Simulation summary

DFT-r2SCAN predicts that CaMn<sub>2</sub>P<sub>2</sub> (P-3m1) (uniaxial strain ∥ [0001]: -0.75%) has a density of states within about 0.2 eV of the Fermi level of 0.616 states/eV per atom, a spin polarisation near the Fermi level of -17.66 %, a largest spin moment on one atom of 2.962 μB, an energy relative to the unstrained cell of 0.408 meV/atom and a uniaxial stress, positive in tension of -0.894 GPa. In the lab, CaMn2P2 (P-3m1) shows an ordered moment of 4.2 μB (for Mn, give or take 0.5, at a low temperature, by neutron diffraction, on a single crystal).
DFT-r2SCAN gives BaO<sub>9</sub>Sn<sub>2</sub>Sr<sub>2</sub>Ti (P3m1) a volume of 13.1 Å³/atom.
DFT-r2SCAN predicts that B2 RuTi (strained +2.25% in shear between [001] and [110]) has a mean distance to the nearest neighbour of 2.628 Å, a shortest distance from Ti to its first shell of neighbours of 2.628 Å and a longest distance from Ti to its first shell of neighbours of 2.684 Å.
HISS predicts that barium trisulfide (P-42<sub>1</sub>m) (fixed BaSe<sub>3</sub> cell) has a computed smallest direct gap of 2.846 eV. When BaS3 (P-421m) is measured, the optical gap is 2.6 eV (give or take 0.1, at room temperature, from a Tauc plot of transmittance, on a polycrystalline film).
DFT-r2SCAN gives Ta5Pt (Cmmm) a density of 17.51 g/cm³, a mean distance to the nearest neighbour of 2.795 Å, a lattice constant a of 4.618 Å, a lattice constant b of 13.52 Å, a lattice constant c of 3.342 Å and a mean distance from the Ta site to its first shell of neighbours of 2.992 Å.
GLLB-SC predicts that LiIrSe2 (R-3m) has a computed smallest direct gap of 1.615 eV.
DFT-r2SCAN gives ordered Mg<sub>0.75</sub>Hg<sub>0.25</sub>S (P-43m) (at p = 1 GPa) a lowest optical phonon at the zone centre (negative if imaginary) of 54.63 cm⁻¹, a mean lattice thermal conductivity at 300 K of 5.403 W/(m K) and a mean lattice thermal conductivity at 300 K with a single isotope of each element of 5.521 W/(m K).
DFT-PBEsol gives LiPdSnY (F-43m) a hole mass (harmonic mean over directions) of 0.259 m_e, a shear modulus (Hill average) of 52.43 GPa, a Young's modulus (Hill average) of 132.3 GPa, an elastic constant C11 of 138.6 GPa and an elastic constant C12 of 69.47 GPa.
vdW-DF3-opt2 gives HgPb<sub>3</sub>Te<sub>4</sub> (R3m) an electron effective mass of 0.09 m_e.
DFT (LDA) gives RbRuF6 (R-3m) a largest spin moment on one atom of 2.054 μB.
r2SCAN+SOC gives Nb2MoAu (Fm-3m) a volume of 17.3 Å³/atom.
HSE06+D3 predicts that ClF<sub>2</sub>La (R-3m) has a volume of 19.0 Å³/atom.
DFT-r2SCAN gives ordered AlP<sub>0.2</sub>Sb<sub>0.8</sub> (R3m) a density of 3.933 g/cm³, a mean distance to the nearest neighbour of 2.578 Å, a lattice constant a of 4.270 Å, a lattice constant c of 52.39 Å and a mean distance from the Al site to its 4 nearest neighbours of 2.618 Å.
DFT (LDA) predicts that AuLuO<sub>2</sub> (P6<sub>3</sub>/mmc) has a volume of 15.0 Å³/atom.
r2SCAN+D3(BJ)-ATM predicts that trilithium niobate (I4/mmm) ((110) biaxial strain, ε = -1.5%) has a lowest optical phonon at the zone centre (negative if imaginary) of -79.02 cm⁻¹, a mean electronic relative permittivity of 4.562 and a long-wavelength refractive index (mean over directions) of 2.136.
DFT-r2SCAN predicts that In3Al2AsSb4 (R3m) (remark: without LO-TO splitting) has a highest zone-center phonon of 349 cm-1.
DFT-HSE06 predicts that ordered Ga<sub>0.5</sub>Al<sub>0.5</sub>P<sub>0.5</sub>Sb<sub>0.5</sub> (Pmm2) has a computed smallest direct gap of 1.049 eV and a hole mass (harmonic mean over directions) of 0.203 m_e.
PBEsol+DMFT gives MnPt<sub>4</sub>VZr<sub>2</sub> (Cmmm) a largest lasting moment of a d shell in the paramagnet of 3.617 μB and a largest instantaneous moment of a d shell of 3.750 μB.
DFT (LDA) predicts that ordered Al<sub>2</sub>Hf<sub>0.5</sub>Ti<sub>0.5</sub>O<sub>5</sub> (Amm2) has an electron effective mass of 3.78 m_e.
evGW@r2SCAN predicts that In2GaAl2As5 (Imm2) has a computed band gap of 1.59 eV.
LDA (VWN) predicts that V3Al (Pm-3n) has a magnetic moment of 0.00 μB/atom.
DFT (LDA) predicts that Co<sub>4</sub>MnPd (P2/m) has a density of states within about 0.2 eV of the Fermi level of 0.944 states/eV per atom, a spin polarisation near the Fermi level of -50.06 % and a largest spin moment on one atom of 3.332 μB.
AM05 gives Mn2CoGa (F-43m) (+1.2% biaxial strain in the (001) plane) a magnetic moment of 1.71 μB/atom. Experimentally, Mn2CoGa (F-43m) has a net moment of 0.512 μB/atom (at 2 K, by magnetometry, on a single crystal).
HSE06+D3(BJ) gives ordered InSe<sub>0.25</sub>S<sub>0.75</sub> (Pm) a hole mass (harmonic mean over directions) of 0.318 m_e, a shear modulus (Hill average) of 18.46 GPa, a Young's modulus (Hill average) of 47.10 GPa, a highest zone-centre vibration of the computed cell of 322.7 cm⁻¹, an energy of mixing from InS and InSe in the R-3m structure of 3.199 meV/atom and a Poisson's ratio (Hill average) of 0.276.
GW (G0W0@r2SCAN) predicts that ordered Cd<sub>0.125</sub>Hg<sub>0.375</sub>Zn<sub>0.5</sub>S (P3m1) has a computed band gap of 1.12 eV.
DFT-HSE06 predicts that HfTiAu (P4/nmm) has an elastic constant C33 of 198.8 GPa, an elastic constant C44 of 92.88 GPa, a Poisson's ratio (Hill average) of 0.286, a longitudinal speed of sound in a polycrystal of 4.357 km/s, a transverse speed of sound in a polycrystal of 2.387 km/s and an elastic Debye temperature of 299.0 K.
PET-MAD-S 1.6+D3(BJ) (machine-learned potential) predicts that HfO<sub>6</sub>Sn<sub>2</sub> (P-31m) (+2.4% strain along [0001], no Poisson relaxation) (remark: without LO-TO splitting) has a highest zone-center phonon of 715 cm-1.
DFT-HSE06 predicts that CoNNi<sub>2</sub>Pd (P4/mmm) has a formation energy of -0.18 eV/atom.
non-SCC DFTB (tight binding) predicts that carborundum (P3m1) (uniaxial strain ∥ [11-20]: -3%) has an energy relative to the unstrained cell of 14.31 meV/atom and a uniaxial stress, positive in tension of -14.92 GPa.
PET-MAD-S 1.6 (machine-learned potential) predicts that Hf<sub>3</sub>Mo (Immm) has a lowest optical phonon at the zone centre (negative if imaginary) of 86.91 cm⁻¹.
DFT-HSE06 predicts that Cu<sub>3</sub>GaSc<sub>2</sub> (R-3m) (remark: doubtful: it includes the strain energy of another functional's geometry) has a formation energy of -0.35 eV/atom.
rSCAN predicts that K2TeBr4I2 (I4/m) has a computed smallest direct gap of 2.341 eV.